The (3 3 1) surface of Co2ZnSi [Fm-3m] was studied in r2SCAN, where its surface energy σ equals 2.04 J/m².
H at an interstitial site in Ca6Sn2O [Fm-3m] was studied in r²SCAN, against HSE06's band edges, where its E_f(H_i⁺, E_F = E_VBM) equals -0.70 eV.
K2Ca2Si2O7 [P63/mmc] was studied in r²SCAN+rVV10, where its net spin moment equals 0.00 Bohr magnetons per atom.
MgZrIn2 [I4/mmm] was studied in r²SCAN+rVV10, where its formation energy equals -0.29 eV per atom.
TlSe-type InGaTe2 [I4/mcm] was studied in HSE06, where its theoretical band gap E_g equals 0.00 eV.
MnSc2O4 [Imma] was studied in r2SCAN, where its largest atomic magnetic moment equals 4.17 μB, its spontaneous magnetization equals 0.00 T and its energy of the lowest non-ferromagnetic order relative to the ferromagnetic state equals -23 meV per magnetic atom.
Within r²SCAN with the RPA's correction, Co5Ni [P-62m] is found to have a mean energy of a vacancy set including the random-phase approximation correction of 2.23 eV.
Within HSE06, Ba4Ta2O9 [P-62m] is found to have a theoretical band gap E_g of 5.10 eV.
Within TDDFT on the F centre (PBE0, in an embedded cluster), B3 BeS is found to have a TDDFT ⟨E_abs⟩ of the F center of 3.05 eV, a F-centre excitation energy (lowest band component, TD-DFT) of 3.047 eV and a F-band splitting from TDDFT of 0.00 eV.
Within r²SCAN+rVV10, the (1 1 1) surface of C2SO4F4 [P21/c] is found to have a surface energy σ of 0.12 J/m².
Within r2SCAN, ThNi5 [P6/mmm] is found to have a largest atomic magnetic moment of 0.41 μB, a spontaneous magnetization of 0.19 T, a magnitude of the spin polarization at the Fermi level of 49 % and an energy of the lowest non-ferromagnetic order relative to the ferromagnetic state of 17 meV per magnetic atom.
Within r2SCAN, the (0 1 0) surface of MgZn2O3 [Imm2] is found to have an ionization potential (IP) of 6.27 eV.
Hg3TeS2 [Cc] was studied in r2SCAN, where its density equals 7.61 g/cc, its energy above the convex hull of competing phases equals 38 meV/atom and its crystal binding energy relative to isolated atoms equals 1.77 eV per atom.
H at an interstitial site in In3AlAs4 [P-43m] was studied in r²SCAN+rVV10, against HSE06's band edges, where its ionisation energy of the defect's deepest level with respect to the closer band edge equals 0.23 eV, its donor transition level below the conduction band minimum equals 0.23 eV, its acceptor energy level E_A measured from the top of the valence band equals 0.81 eV and its E_f(H_i⁺, E_F = E_VBM) equals 1.17 eV.
Within G0W0 with the Bethe-Salpeter equation (from r²SCAN), Li2GeO3 [Cmc21] is found to have a theoretical G0W0+BSE optical gap of 6.10 eV, an energy of the lowest-lying direct excitonic state at the G₀W₀+BSE level of 6.13 eV and a theoretical electron–hole binding energy counted in the optical gap E_opt of 0.90 eV. Experiment gives it an optical gap of 6.0 eV.
MgCdTe2 [P-4m2] was studied in r²SCAN+rVV10, where its cell volume per atom equals 34.0 A^3/atom.
CaZn7Sn8As16 [I-4] was studied in HSEsol, where its formation energy equals -0.26 eV per atom.
Within r²SCAN+rVV10, the (0001) surface of In2BiTe [P-3m1] is found to have a surface energy σ of 0.12 J/m².
Within r²SCAN+rVV10, the (1 0 1) surface of BaLaCuSe3 [Pnma] (remark: about 0.9 eV less on a face of like energy) is found to have an electron affinity χ from a semilocal functional of 4.03 eV and an ionization potential (semilocal DFT) of 5.42 eV.
The (1 0 4) surface of PrPd2As2 [I4/mmm] was studied in r2SCAN, where its surface energy σ equals 0.77 J/m².
Bi2Ga4O9 [P21212] was studied in r2SCAN, where its cell volume per atom equals 13.0 A^3/atom. In experiments on Bi2Ga4O9 (Pbam), the volume is 11.97 Å³/atom (293 K, diffraction).
NbOBr3 [P-421m] was studied in HSE06, where its theoretical band gap E_g equals 2.97 eV.
Within r2SCAN, the (3 1 -2) surface of Fe4AlGe [C2/m] is found to have an E_ads(O) from r2SCAN of -1.02 eV, an E_ads(C) from r2SCAN of 2.67 eV and a difference in adsorption energies (C minus O) at the r²SCAN level of 3.685 eV.
S at an interstitial site in Zr2TaC3 [I4/mmm] was studied in r2SCAN (remark: with one C atom pushed out of its site), where its volume occupied by a single inserted S atom equals 22.0 Å³.
Within r2SCAN, ZrTa2C3 [P-3m1] is found to have a formation energy of -0.83 eV per atom.
The (2 1 1) surface of Cu4Al [P213] was studied in r2SCAN, where its surface energy σ equals 1.75 J/m².
Within r2SCAN, CdZnSi2As4 [I-4] is found to have a formation energy of -0.23 eV per atom.
Ca3Ni3Ga8 [Immm] was studied in r2SCAN, where its cell volume per atom equals 17.5 A^3/atom.
As on C's site in C6O3N6 [P63/m] was studied in the study of a defect in HSE06 (with r²SCAN+rVV10's lattice and size correction), where its HSE06 donor charge transition level below the conduction band minimum equals 2.58 eV, its defect acceptor ionization energy E_A − E_V calculated with HSE06 equals 2.97 eV and its deepest defect energy level above the VBM or below the CBM, whichever is closer (DFT-HSE06) equals 1.05 eV.
Within HSEsol, PbCd3Zn8Te12 [P1] is found to have a net spin moment of 0.00 Bohr magnetons per atom.
Within r²SCANh, Ag16Cu8AsP7S32 [I-4] is found to have a cell volume per atom of 20.1 A^3/atom.
Within r²SCAN+rVV10, the (0 2 1) surface of In15AlSb16 [Cm] is found to have a surface energy σ of 0.51 J/m².